Computed values

According to PBEsol, Co2GeSi [P21] (+2% biaxial strain in the (001) plane) has a computed energy gap of 0.00 eV.
According to PET-MAD-S 1.6 (machine-learned potential), HfZr2N3 [C2/m] has an energy relative to the ordered P2/m structure of -3.506 meV per atom.
According to PBE, Ta5CN4 [R-3m] (under an applied pressure of 3 GPa) has a computed energy gap of 0.00 eV.
According to r²SCAN, CsBa2PI2 [P-6m2] (remark: without LO-TO splitting) has a top zone-centre optical mode of 223 cm⁻¹.
At the r²SCAN level, half-Heusler LiMgBi shows a G_VRH of 25.27 GPa, a polycrystalline Young's modulus (Hill) of 61.04 GPa, a stiffness matrix element C11 of 62.83 GPa, a stiffness matrix element C12 of 20.86 GPa and a stiffness matrix element C44 of 28.60 GPa.
According to PBE, beta-tin Ge [I41/amd] (remark: without LO-TO splitting) has a top zone-centre optical mode of 152 cm⁻¹. Experimentally, Ge (Fd-3m) has a highest zone-centre phonon of 300 cm⁻¹ (at room temperature, by Raman spectroscopy, on intrinsic Ge).
According to LDA, rutile VO2 [P42/mnm] (+2.25% [001]/[110] shear strain) has a computed energy gap of 0.00 eV. Measurements on unstrained VO2 (phase not stated) find a band gap of 0.6 eV (insulating phase).
According to optB88-vdW, Zr2TiC3 [P-3m1] has a density of states within about 0.2 eV of the Fermi energy of 0.151 states/eV per atom.
According to HSE06@PBE, Ge3SiO8 [P2/m] (ε = +1.6% along [001], all other strain components zero) has a computed energy gap of 3.51 eV.
According to PBE, a sheet of HfZr3S8 has a lattice constant a of 7.355 Å, a mean nearest-neighbour distance of 2.563 Å and a thickness excluding van der Waals radii of 2.899 Å.
According to PBEsol, NiVTe4 [P21/m] (-1.2% uniaxial strain along [010]) has a longest Te–neighbour distance in the first coordination sphere of 2.720 Å and a mean lateral strain ε_lat of 0.465 %.
According to MACE-MPA-0 (machine-learned potential), TaGaP [P-62m] (+1% uniaxial strain along [0001]) has a volume per atom of 15.9 A^3/atom.
At the PW91 level, orthorhombic CoP shows a density of states within about 0.2 eV of the Fermi energy of 0.513 states/eV per atom.
At the PBEsol level, GeSi4C4Sn [Imm2] (+3% biaxial strain in the (001) plane, other dimensions held) (remark: doubtful: the k-mesh, or the interpolation on it, may be too coarse) shows a density of states within about 0.2 eV of the Fermi energy of 0.142 states/eV per atom.
At the AM05 level, InGaO3 [C2/m] (under an applied pressure of 16 GPa) shows a computed energy gap of 1.86 eV. Experimentally, InGaO3 (β-Ga2O3 type, C2/m) at ambient pressure has a band gap of 3.3 eV (approximate).
According to HSE06@PBE, BeZnSeTe [Pmm2] (ε_biax = +2.4% in the (100) plane) has a computed direct gap Eg,dir of 1.923 eV.